{"formula": "Ba3ZrTi2O9", "sg": "P-3m1", "xc": "PBEsol", "lattice parameter a [Å]": 5.717, "lattice constant c [Å]": 7.011, "D_calc [g cm⁻³]": 6.215, "average distance from each atom to its closest neighbor [Å]": 2.158, "shortest Ba nearest-neighbour distance [Å]": 2.832, "distance from Ba to its farthest first-shell neighbor [Å]": 2.904}
{"formula": "VO", "sg": "I4/mmm, No. 139", "xc": "LDA", "net spin moment [μB per atom]": 0.00}
{"formula": "Pb₂ZrTiO₆", "sg": "P4mm, No. 99", "case": "+2.4% biaxial strain in the (001) plane", "xc": "BLYP", "calculated band-gap energy [eV]": 1.86}
{"formula": "VOCl", "case": "sheet", "xc": "r2SCAN", "highest spin moment of any atom [Bohr magnetons]": 1.529}
{"formula": "ZnTiO₃", "sg": "Pna2₁, No. 33", "case": "+3% biaxial strain in the (001) plane, other dimensions held", "xc": "PET-OMat-S+D3(BJ) (machine-learned potential)", "elastic strain energy [meV/atom]": 17.75, "mean biaxial stress (tension positive) [GPa]": 8.248}
{"formula": "L12 Pt₃Sn", "sg": "Pm-3m, No. 221", "xc": "PBEsol", "lattice parameter a [Å]": 4.007, "D_calc [g cm⁻³]": 18.18, "average distance from each atom to its closest neighbor [Å]": 2.833, "experiment": "a = 3.998 Å (Cu3Au type (L1_2), from Sn-rich two-phase alloys, X-ray diffraction)"}
{"formula": "1T-LiVS₂", "xc": "PBEsol", "remark": "doubtful", "D_calc [g cm⁻³]": 3.567, "average distance from each atom to its closest neighbor [Å]": 2.400, "lattice parameter a [Å]": 3.265, "lattice constant c [Å]": 6.150, "mean V-site bond distance (CN = 6) [Å]": 2.365, "experiment": "a = 3.38, c = 6.138 Å"}
{"formula": "Ba₅Co₁₇Si₈", "sg": "Amm2, No. 38", "xc": "PBE", "lattice parameter a [Å]": 3.970, "lattice parameter b [Å]": 25.69, "lattice constant c [Å]": 9.297}
{"formula": "wurtzite InN", "sg": "P63mc", "case": "+1.5% biaxial strain in the (10-10) plane", "xc": "PBEsol", "volume [Å³/atom]": 15.8, "experiment": "unstrained InN (P63mc): volume = 15.39 Å³/atom (diffraction)"}
{"formula": "K4CoGe2O7", "sg": "P-1", "xc": "PBE+U", "volume [Å³/atom]": 19.0}
{"formula": "K₂PdC₂", "sg": "P-3m1, No. 164", "case": "-1.5% biaxial strain in the (10-10) plane", "xc": "PBEsol", "elastic strain energy [meV/atom]": 5.644, "mean biaxial stress (tension positive) [GPa]": -2.478}
{"formula": "TiTaW₆", "sg": "Pmmm, No. 47", "case": "-0.8% biaxial strain in the (001) plane", "xc": "SCAN", "density of states N(E) averaged over approximately E_F ± 0.2 eV [states/eV per atom]": 0.487}
{"formula": "D03 Fe₃Ni", "case": "at 9 GPa", "xc": "PBEsol", "lattice parameter a [Å]": 5.546, "D_calc [g cm⁻³]": 8.808, "average distance from each atom to its closest neighbor [Å]": 2.402, "shortest Ni nearest-neighbour distance [Å]": 2.402, "distance from Ni to its farthest first-shell neighbor [Å]": 2.402, "dilatation ΔV/V [%]": -3.912}
{"formula": "cubic ZrO₂", "sg": "Fm-3m, No. 225", "case": "at 6 GPa", "xc": "PBEsol", "volume [Å³/atom]": 10.6, "experiment": "ZrO2 (Fm-3m) at ambient pressure: volume = 10.99 Å³/atom (diffraction)"}
{"formula": "TaTi2Al6", "sg": "C222", "xc": "AM05", "volume [Å³/atom]": 16.4}
{"formula": "Mg₂LaTe₃F", "sg": "P-6m2, No. 187", "case": "+2.4% biaxial strain in the (0001) plane", "xc": "PET-MAD-S 1.6 (machine-learned potential)", "volume [Å³/atom]": 26.4}
{"formula": "In2GaAl2P5", "sg": "R3m", "case": "+1% biaxial strain in the (10-10) plane", "xc": "PBEsol", "lattice constant c [Å]": 49.31, "D_calc [g cm⁻³]": 3.739, "average distance from each atom to its closest neighbor [Å]": 2.404, "shortest P nearest-neighbour distance [Å]": 2.362, "distance from P to its farthest first-shell neighbor [Å]": 2.561, "strain component in the direction normal to (10-10) [%]": -0.704}
{"formula": "Sc₂PBr", "sg": "P4/mmm, No. 123", "xc": "PBE", "remark": "without LO-TO splitting", "maximum zone-center phonon frequency (no LO-TO splitting) [cm-1]": 195}
{"formula": "ReO3-type WO₃", "xc": "CHGNet 0.3.0 (machine-learned potential)", "remark": "doubtful", "relative energy vs. the P4/ncc polymorph [meV/atom]": 2.72}
{"formula": "KCeCo2O6", "sg": "P4/mmm", "xc": "PBEsol", "net spin moment [μB per atom]": 0.33}
{"formula": "Y₂Au₂MgSn", "sg": "P3m1, No. 156", "xc": "r2SCAN", "E_form [eV atom⁻¹]": -0.76}
{"formula": "PbTi2HfS6", "sg": "P4/mmm", "xc": "PET-OMAD-S (machine-learned potential)", "volume [Å³/atom]": 19.4}
{"formula": "MgZnO2", "sg": "P-4m2", "case": "+4.5% shear strain between [100] and [001]", "xc": "PBE", "low-frequency dielectric constant": 7.8}
{"formula": "In₂Al", "sg": "I4/mmm, No. 139", "xc": "PBE", "volume [Å³/atom]": 24.0}
{"formula": "Al₃P₂Sb", "sg": "P3m1, No. 156", "case": "on the lattice of Ga3P2Sb", "xc": "PET-OMAD-S+D3(BJ) (machine-learned potential)", "single-crystal elastic constant C44 [GPa]": 30.86, "ν_H": 0.319, "polycrystalline longitudinal sound velocity [km s⁻¹]": 6.065, "transverse elastic wave velocity in the polycrystal [km s⁻¹]": 3.128, "Debye temperature (elastic) [K]": 372.4}
{"formula": "PbO", "case": "2D slab, +1.5% uniaxial strain in its plane, at right angles to a shortest lattice vector", "xc": "MACE-MPA-0 (machine-learned potential)", "elastic strain energy [meV/atom]": 0.046, "uniaxial stress as force per unit width (positive for tension) [N/m]": 0.029}
{"formula": "Ni2O2Se", "sg": "I41md", "case": "at 4.5 GPa", "xc": "PBEsol", "density of states N(E) averaged over approximately E_F ± 0.2 eV [states/eV per atom]": 0.853, "spin polarization near the Fermi level [%]": 11.90, "highest spin moment of any atom [Bohr magnetons]": 0.607}
{"formula": "MnZn3", "sg": "Cmmm", "xc": "PBEsol", "remark": "not the ground state", "net spin moment [μB per atom]": 0.66}
{"formula": "FeNiB₂", "sg": "Pmc2₁, No. 26", "case": "-2.25% uniaxial strain along [100]", "xc": "PBEsol", "calculated band-gap energy [eV]": 0.00}
{"formula": "Sr2TiMnO6", "sg": "P4/mmm", "case": "-1% uniaxial strain along [100]", "xc": "LAK", "remark": "not the ground state", "highest spin moment of any atom [Bohr magnetons]": 2.696}
{"formula": "CaLa2SnO6", "sg": "P21/c", "xc": "MACE-MPA-0 (machine-learned potential)", "E_form [eV atom⁻¹]": -3.03}
{"formula": "c-BN", "case": "at 4.5 GPa", "xc": "GFN1-xTB (tight binding)", "volume [Å³/atom]": 5.8, "experiment": "BN (F-43m) at ambient pressure: volume = 5.91 Å³/atom (diffraction)"}